First-principles data

Compound	Symmetry	Case	Theory	Computed Eg [eV]	expt.
Pt5NiP	P4/mmm, #123	-	SOGGA11	0.0	-
tricalcium divanadate	C2/m, #12	under uniaxial strain of -2.25% in the [010] direction	evGW@r²SCAN	6.9	unstrained Ca3V2O8 (R3c): optical gap 3.5 eV (fundamental absorption boundary, optical absorption)
LiGaSnSe4	Aem2, #39	-	HSE06 hybrid DFT	1.9	-
B20 cobalt monogermanide	-	(111) biaxial strain, ε = +0.75%	r2SCAN meta-GGA	0.0	unstrained CoGe (P213): band gap 0 eV (metallic, no gap)
PdFeCl4	I-4, #82	parallel spin alignment	HSE06 hybrid DFT	1.7	-
MgCu2SnTe4	I-42m, #121	-	TM	0.3	-
PbFCl-type bismuthyl bromide	-	(001) biaxial strain, ε = -3%	HSE06+D3	3.5	unstrained BiOBr (P4/nmm): band gap 2.6 eV (approximate value)
TlPbIBr2	Cmc21, #36	-	DFT (PBEsol)	2.3	-